- Co3Cu5 [P-6m2], at 4 GPa: DFT (PBE) volume change -2.770 %
- ordered Hf0.25Zr0.25Ti0.5O2 [P2]: MACE-MPA-0 (machine-learned potential) cell volume per atom 13.2 Å³/atom
- NbSi6Ta2 [C222], -3% biaxial strain in the (001) plane: r2SCAN meta-GGA cell volume per atom 13.8 Å³/atom
- ordered W0.25Mo0.75S2 [Pmm2]: GFN1-xTB (tight binding) (remark: doubtful: it relaxed to a cell whose proportions differ from the given one's by over 8%) lowest zone-center optical phonon frequency (negative if imaginary) 21.63 cm⁻¹
- As2Be2Ca [P-3m1], -2% uniaxial strain along [0001]: r2SCAN meta-GGA lowest zone-center optical phonon frequency (negative if imaginary) 96.92 cm⁻¹
- AgLiP2Y [Pmmm], +2% uniaxial strain along [010], other dimensions held: PET-MAD-S 1.6 (machine-learned potential) (remark: doubtful: it relaxed to a cell whose proportions differ from the given one's by over 8%) energy difference ΔE with respect to the unstrained lattice 3.269 meV atom⁻¹, uniaxial stress (tension positive) 2.865 GPa
- TiW [Cmmm]: EAM (force field) lowest zone-center optical phonon frequency (negative if imaginary) 99.47 cm⁻¹
- Pb7S4Se3 [R-3m], R-3m order with 14% unlike pairs: DFT (PBE) ΔE_f -0.56 eV atom⁻¹
- Ge3SO6 [Cmcm]: DFT-LDA effective mass of electrons 0.59 m_e
- FeGeSi [Fmmm]: DFT (PBEsol) cell parameter a 4.787 Å, b 7.994 Å, cell length c 8.078 Å, calculated density 6.728 g cm⁻³, average nearest-neighbor distance 2.436 Å, min. Ge–1NN distance 2.464 Å
- C2HfSi [P63mc]: HSE06 hybrid DFT calculated bandgap 1.80 eV
- Sn2PbSi [P-4m2]: r2SCAN meta-GGA (remark: without LO-TO splitting) highest phonon wavenumber at q = 0 (without LO–TO splitting) 306 cm⁻¹
- CPV8 [P4/mmm], at 6 GPa: WC average DOS within approximately ±0.2 eV of the Fermi level 1.251 states/eV per atom
- AlCu2O4Sc [P2/m]: mBJ calculated bandgap 2.26 eV
- ordered Al1.5Ga0.5O3 [R-3], +2% biaxial strain in the (0001) plane, other dimensions held: DFT (PBEsol) effective mass of electrons 0.35 m_e
- Mn2S3Zn [C2/c]: r2SCAN meta-GGA (remark: not the ground state; doubtful: it includes the strain energy of another functional's geometry) ΔE_f -0.88 eV atom⁻¹
- CuFe5Se6 [P-3m1], -2% uniaxial strain along [11-20]: SevenNet-l3i5 (machine-learned potential) cell volume per atom 16.1 Å³/atom
- HfO9Pb3Ti2 [P4/mmm]: DFT (PBE) (remark: doubtful: it includes the strain energy of another functional's geometry) ΔE_f -2.30 eV atom⁻¹
- MnO9P3Rb [R3]: PBE+U cell parameter a 10.67 Å, cell length c 7.254 Å
- Fe3Ge4O12Sr [C2]: r2SCAN meta-GGA maximum local spin moment 3.680 μ_B
- Co6FeMn [P4/mmm]: PET-OMat-S (machine-learned potential) K_0 92 GPa
- WMo2S6, sheet: SCAN electron affinity (EA) 4.15 eV
- Ge2S5SbSc [P3m1]: HSE06 hybrid DFT calculated smallest direct gap 1.079 eV
- O6Si2Ti [C222], +1% biaxial strain in the (001) plane: DFT-LDA cell volume per atom 15.4 Å³/atom
- PtNi3Si4 [Cmc21], +0.8% uniaxial strain along [010]: PET-OMAD-S (machine-learned potential) cell volume per atom 12.7 Å³/atom
- calcium magnesium nitride [P-3m1]: RPBE lowest zone-center optical phonon frequency (negative if imaginary) 174.1 cm⁻¹
- Mg2O8SiSn2 [C2/m]: MACE-MPA-0 (machine-learned potential) K_0 105 GPa
- HgY [Pm-3m], on the lattice of MgY: DFT (PBE) average nearest-neighbor distance 3.292 Å, avg. NN distance at the Hg site (8 neighbors) 3.292 Å
- ordered Ta0.5Nb0.5NiAl2 [Cm], at 10 GPa: DFT (PBEsol) calculated bandgap 0.00 eV
- AlAs2Br2Nb, sheet, -0.8% biaxial strain in its plane: DFT (PBEsol) energy difference ΔE with respect to the unstrained lattice 0.908 meV atom⁻¹, avg. in-plane σ_2D (tension > 0) -0.381 N/m
- wurtzite magnesium sulfide [P63mc]: TPSS effective mass of electrons 0.27 m_e
- iron tetraboride [Pnnm], at 7.5 GPa: PET-OMAD-S (machine-learned potential) cell volume per atom 6.8 Å³/atom; vs experiment: FeB4 (Pnnm) at ambient pressure: volume = 7.28 Å³/atom (diffraction)